A neutral As interstitial in zinc-blende AlAs (F-43m) (54-atom cell, As-rich) was studied in MACE-MPA-0 (machine-learned potential), where its ΔE$_f$ equals 2.9 eV.

Within PBE, the (101) face of Sc$_2$Co (I4/mcm, no. 140) (film 8.4 angstroms in thickness) is found to have a work function of 3.4 eV.

Within MACE-MPA-0+D3(BJ) (machine-learned potential), LiAlS$_2$ (C2, no. 5) is found to have a V/N of 19 Å^3/atom.

Within r²SCAN+rVV10, the (010) face of NiSi (Pmmn, no. 59) (film 14.6 angstroms in thickness) is found to have a near-Fermi-level density of states (DOS, window half-width ≈ 0.2 eV) of 0.304 states/eV per atom.

Experiment gives bulk SiSe2 (phase not stated) a band gap of 2.4 eV. Within PBE0@PBE, the (110) face of SiSe$_2$ (I$\bar{4}$2d, no. 122) (film 10.0 angstroms in thickness) is found to have a calculated energy band gap of 3.7 eV.

Within SevenNet-l3i5 (machine-learned potential), S$_{Se}$ (q = 0) (site 1 of 3) in TaMoSSe$_3$ (P3m1, no. 156) (supercell size: 24 atoms, reference: pure elements) (remark: doubtful: it includes the strain energy of another functional's geometry) is found to have a ΔE$_f$ of -0.6 eV.

The (11$\bar{2}$0) face of FeCo$_5$ (P$\bar{6}$m2, no. 187) (film 4.9 angstroms in thickness) was studied in r2SCAN, where its magnetic moment equals 2.1 μ_B/atom.

Within WC, TiWO$_5$ (Pmn2$_1$, no. 31) is found to have a calculated energy band gap of 1.0 eV.

Hf$_2$ZrTiN$_4$ (P2/m, no. 10) was studied in PET-OMat-S (machine-learned potential), where its bulk modulus B equals 244 GPa.

S$_{Sb}$ in InAlNSb (R3m, no. 160) (1-in-7 replacement) was studied in r2SCAN, where its lattice parameter a equals 3.909 Å, its unit-cell edge length c equals 19.26 Å, its mean distance between the dopant and its 4 nearest neighbours equals 2.496 Å and its lattice volume change on a per-atom basis equals -1.957 %.

The (110) surface of CsCl-type LiAg (Pm-3m) (9.0 Å film) was studied in PBE, where its surface formation energy equals 0.6 J/m2.

Within PBEsol, V$_{In}$ (q = 0) (next to 2 N and 2 P) in In$_3$NPAs (Imm2, no. 44) (supercell size: 30 atoms, reference: pure elements) is found to have a ΔE$_f$ of 3.4 eV.

Within GFN1-xTB (tight binding), SnSi$_7$ (Cmm2, no. 35) is found to have a V/N of 24 Å^3/atom.

TiVO$_4$ (P$\bar{4}$2$_1$m, no. 113) was studied in vdW-DF-cx, where its near-Fermi-level density of states (DOS, window half-width ≈ 0.4 eV) equals 0.387 states/eV per atom, its near-E$_F$ spin polarization equals 83.10 % and its maximum atom-resolved spin moment equals 0.890 Bohr magnetons.

WAl2 (Cmmm) was studied in LDA, where its calculated energy band gap equals 0.0 eV.

The (101) face of HfO$_2$ (P4$_2$/nmc, no. 137) (film 8.8 angstroms in thickness) was studied in MACE-MPA-0 (machine-learned potential), where its surface formation energy equals 1.0 J/m2.

The (100) surface of ZrSiO4 (I-4m2) (7.4 Å film) was studied in PBEsol, where its mean nearest-neighbour (NN) spacing equals 1.798 Å, its geometric slab thickness excluding atomic radii equals 6.264 Å and its shortest interatomic distance equals 1.636 Å.

Within PBE, the (10$\bar{1}$0) face of 2H-GaCuO$_2$ (film 10.5 angstroms in thickness) is found to have an ionization potential (IP) of 5.1 eV.

InAl$_3$O$_6$ (R3, no. 146) was studied in PBE, where its low-frequency dielectric constant equals 12.

The (100) face of PtPdSi$_2$ (Pmn2$_1$, no. 31) (film 5.3 angstroms in thickness) was studied in PET-MAD-S 1.6 (machine-learned potential), where its surface formation energy equals 1.5 J/m2.

When AgPt3 (Pm-3m) is measured, the volume is 14.83 Å³/atom (diffraction). L1₂-ordered AgPt$_3$ was studied in EAM (force field), where its V/N equals 15 Å^3/atom.

The (11-20) surface of AlTaCSi (R3m) (6.1 Å film) was studied in PBE, where its mean nearest-neighbour (NN) spacing equals 2.128 Å, its geometric slab thickness excluding atomic radii equals 5.116 Å and its shortest interatomic distance equals 1.980 Å.

A neutral Al-on-Cu antisite in AgCuAl (Imm2) (27-atom cell, from the pure elements) was studied in PET-OMat-S (machine-learned potential) (remark: doubtful), where its ΔE$_f$ equals 0.5 eV.

SiGe7 (R3) was studied in rVV10 (remark: doubtful: it includes the strain energy of another functional's geometry), where its ΔE$_{mix}$ vs. Ia$\bar{3}$ Si and Ia$\bar{3}$ Ge equals 16.17 meV atom⁻¹.

The (110) face of RbBr (Pm$\bar{3}$m, no. 221) (film 22.4 angstroms in thickness) was studied in PBE+D3(BJ), where its conduction band minimum below the vacuum level equals 1.3 eV.

Within PET-OMat-S (machine-learned potential), Ni6TlAlN2 (P4/mmm) is found to have a bulk modulus B of 174 GPa.

Experimentally, PbO (P4/nmm) has a formation enthalpy of -219.1 kJ/mol (red tetragonal). litharge (PbO) was studied in LDA (remark: doubtful: it includes the strain energy of another functional's geometry), where its formation energy equals -1.3 eV/atom.

The (11$\bar{2}$0) face of BeGeAs$_2$ (R3m, no. 160) (film 5.8 angstroms in thickness) was studied in PBE, where its surface formation energy equals 0.7 J/m2.

Within PBE+D3(BJ), V$_{Se}$ (q = 0) in TiSn$_2$Se$_6$ (R$\bar{3}$, no. 148) (36-atom supercell) is found to have an average displacement of first-nearest-neighbor atoms away from the defect site of 0.310 Å and a maximum displacement of a host atom from its unrelaxed position of 0.410 Å.

TaTi$_3$Si$_3$Ge (Pmm2, no. 25) (with -1.2% equibiaxial strain parallel to (001) in the ordered crystal's frame) was studied in SCAN, where its near-Fermi-level density of states (DOS, window half-width ≈ 0.4 eV) equals 0.516 states/eV per atom.

Within PBEsol, V$_{Ta}$ (q = 0) (site 1 of 3) in Ta$_2$NbC$_3$ (P$\bar{6}$m2, no. 187) (supercell size: 36 atoms, reference: pure elements) (remark: doubtful) is found to have a ΔE$_f$ of 4.6 eV.

Within WC, the (100) face of MoPt (Pmma, no. 51) (film 11.2 angstroms in thickness) is found to have a near-Fermi-level density of states (DOS, window half-width ≈ 0.2 eV) of 0.966 states/eV per atom.